DFT results

[LDA] PtPdSi2 (Pmc21): volume = 14.6 Å3/atom
[LDA] ordered GaTe0.5Se0.5 (No. 186): volume = 26.2 Å3/atom
[LDA] Au3 Mg1 (No. 221): volume = 16.5 Å3/atom [measured: Au3 Mg1 (Cmcm): volume 16.92 Å³/atom (diffraction)]
[PBE+D3(BJ)] S1 Se1 Ti1 (No. 187): volume = 19.7 Å3/atom
[CHGNet 0.3.0+D3(BJ) (machine-learned potential)] ordered InTe0.5Se0.5 (No. 160) (remark: doubtful: it relaxed to a cell whose proportions differ from the given one's by over 8%): volume = 31.9 Å3/atom
[rigid-ion Morse (force field)] ordered Sn0.75Si0.25O2 (No. 148), +3% uniaxial strain along [11-20]: volume = 10.4 Å3/atom
[r2SCAN] cubic K2TeCl6 (No. 225): volume = 29.3 Å3/atom [measured: volume 28.96 Å³/atom (diffraction)]
[PBEsol] Co2Si (P63/mmc), at 6 GPa: volume = 10.1 Å3/atom [measured: Co2Si (Pnma) at ambient pressure: volume 10.89 Å³/atom (diffraction)]
[PBE] Al1 Mn1 Ni1 (No. 194), -1% uniaxial strain along [1-100]: volume = 12.6 Å3/atom
[PET-OMAD-S (machine-learned potential)] ordered HgSe0.25Te0.75 (No. 166): volume = 25.9 Å3/atom
[PBEsol] MnFeCo4Ni2 (P3m1), +2% biaxial strain in the (0001) plane: volume = 10.7 Å3/atom
[SevenNet-l3i5 (machine-learned potential)] wurtzite-derived MgGeN2, +1.5% uniaxial strain along [001]: volume = 12.2 Å3/atom
[PBEsol] In2 Sn1 (No. 225): volume = 29.3 Å3/atom
[PBEsol] orthorhombic perovskite BaTiO3, -0.8% biaxial strain in the (001) plane: volume = 12.7 Å3/atom [measured: unstrained BaTiO3 (Amm2): volume 12.87 Å³/atom (diffraction)]
[PBE] Cl1 Cs1 I2 Pb1 (No. 47): volume = 45.6 Å3/atom
[PBE] Ag (No. 225): volume = 17.8 Å3/atom [measured: volume 17.06 Å³/atom (diffraction)]